Computed values

Calculations on ordered Ga0.5Al0.5As in P-4m2, no. 115 (biaxially strained by -4.5% in the (001) plane, cell otherwise fixed) with HSE06@PBE yield a calculated minimum direct band gap of 2.034 eV.
With PBE+D3, we obtain for PbSnI6 in R3 a calculated minimum direct band gap of 0.586 eV.
Calculations on InAlO3 in P63/mmc (-0.5% uniaxial strain along [0001]) with PBEsol0 yield a calculated minimum direct band gap of 4.991 eV.
Calculations on AlIn5P6 in P-4m2, no. 115 with GW (G₀W₀@PBEsol) yield a calculated minimum direct band gap of 1.514 eV.
Measurements on ZnO (hexagonal, P63mc) find a band gap of 3.3 eV. With HSE06@PBE, we obtain for ZnO in P63mc, no. 186 a calculated minimum direct band gap of 2.361 eV.
Calculations on Al2ScBN4 in Pm, no. 6 with HSE06 yield a calculated minimum direct band gap of 4.446 eV.
Calculations on AlYO3 in R32, no. 155 (biaxial ε∥ = +2%, (0001) plane) with GW (G₀W₀@PBE) yield a calculated minimum direct band gap of 5.596 eV.
Calculations on ordered YSc0.5Ga0.5N2 in P2/m, no. 10 (in the unit cell of Y2ScInN4) with HSE03 yield a calculated minimum direct band gap of 1.410 eV.
Calculations on ordered PbS0.25Se0.75 in Imm2, no. 44 with revPBE yield a calculated minimum direct band gap of 1.130 eV.
Calculations on Zr2Sr2OSe5 in Amm2, no. 38 (1.5 GPa) with HSE06@PBE yield a calculated minimum direct band gap of 0.920 eV.
Calculations on ordered In0.5Ga0.5P0.5As0.5 in P3m1, no. 156 (3 GPa) with r2SCAN+D3(BJ) yield a calculated minimum direct band gap of 0.477 eV.
Calculations on a 2D form of ordered AlTe0.25Se0.5S0.25 with PBEsol+D3 yield a calculated minimum direct band gap of 1.398 eV.
Calculations on Bi2Mg2Ca in P-3m1, no. 164 with PBEsol yield a calculated minimum direct band gap of 0.584 eV.
Calculations on Hf2LaRbS6 in P4/mmm, no. 123 with PBE yield a calculated minimum direct band gap of 0.786 eV.
Measurements on unstrained NbYBa2O6 (Fm-3m) find a band gap of 3.8 eV (powder, diffuse reflectance). With PBE, we obtain for cubic double perovskite NbYBa2O6 (biaxially strained by +1.5% in the (001) plane, cell otherwise fixed) a calculated minimum direct band gap of 2.905 eV.
Calculations on Ga3Se2S in Cm with LDA yield a calculated minimum direct band gap of 0.831 eV.
With GW (G₀W₀@PBEsol), we obtain for antifluorite Li2Te (2 GPa) a calculated minimum direct band gap of 4.814 eV.
Calculations on ordered Sn0.25Si0.75 in P-4m2, no. 115 (biaxial ε∥ = +3%, (001) plane) with PBE0 yield a calculated minimum direct band gap of 1.687 eV.
With HSE06@PBE, we obtain for Al2ZnO4 spinel in Fd-3m, no. 227 (biaxial ε∥ = -3%, (001) plane) a calculated minimum direct band gap of 5.923 eV.
Calculations on AsSbSTe2 in R3m, no. 160 with HSE06@PBE (remark: doubtful: the step to a band edge, which was taken from another method's bands, may not hold here) yield a calculated minimum direct band gap of 0.390 eV.
With BLYP, we obtain for a 2D form of WAsBr (under an in-plane biaxial strain of +1%) a calculated minimum direct band gap of 0.638 eV.
With GLLB-SC, we obtain for BaTeSe in Fmmm a calculated minimum direct band gap of 1.731 eV.
Calculations on GaYN2 in P-4m2, no. 115 ([001] axis strained uniaxially by -1.5%) with HSE06@PBE yield a calculated minimum direct band gap of 2.777 eV.
With r2SCAN, we obtain for LuLaCO in R3m, no. 160 ([0001] axis strained uniaxially by +3%) a calculated minimum direct band gap of 0.557 eV.